A neutral Al vacancy (site 2 of 6) in TaNb3Al12 (space group P2/m) (32-atom cell, from the pure elements) was studied in HSE06 hybrid DFT (remark: doubtful: it includes the strain energy of another functional's geometry), where its E_form equals 3.2 eV. the Al2Ag2Co(11-20) surface (space group R3m) (film thickness 7.0 Å) was studied in r2SCAN meta-GGA, where its net magnetization equals 0.3 μB per atom. Within DFT (PBEsol), a neutral Fe-on-Ni antisite in NiPtFe3Mn3 (space group P4mm) (32-atom supercell) (remark: doubtful) is found to have a mean outward relaxation of the nearest neighbours around the defect of -0.012 Å and a maximum host-atom displacement of 0.027 Å. Within DFT (PBEsol), In substituting for Y (17-fold site) in YSi3 (space group I4/mmm) (1 in 8) (remark: doubtful) is found to have a substitution energy of 3.1 eV. Within SG4, a (100) film of CaMgPd (about 14 Å thick) is found to have a density of states N(E) averaged over approximately EF ± 0.2 eV of 0.413 states/eV per atom. Within r2SCAN meta-GGA, CsC (space group Pnma) is found to have a lattice parameter a of 9.615 Å, a b-axis length of 5.029 Å, a unit-cell edge length c of 10.43 Å, a volumetric mass density of 3.817 g/cm3, an average nearest-neighbor distance ⟨dNN⟩ of 2.278 Å and a minimum nearest-neighbour distance of 1.262 Å. Measurements on it find a = 9.545, b = 5.001, c = 10.374 Å (on the paper's own axes). A neutral Se-on-S antisite (site 5 of 5) in Zn5MgS5Se (space group P3m1) (48-atom supercell, referenced to the pure elements) was studied in PET-OMat-S (machine-learned potential), where its E_form equals 0.2 eV. Sb substituting for Cd (site 3 of 3) in Cd4STe3 (space group Pmn21) (1 in 16) was studied in HSE06 hybrid DFT, where its calculated maximum gap around the Fermi energy equals 0.744 eV, its calculated gap between the highest occupied and lowest unoccupied levels equals 0.690 eV, its total spin moment ms of the cell equals 1 Bohr magnetons and its largest local magnetic moment (spin contribution) equals 0.384 Bohr magnetons.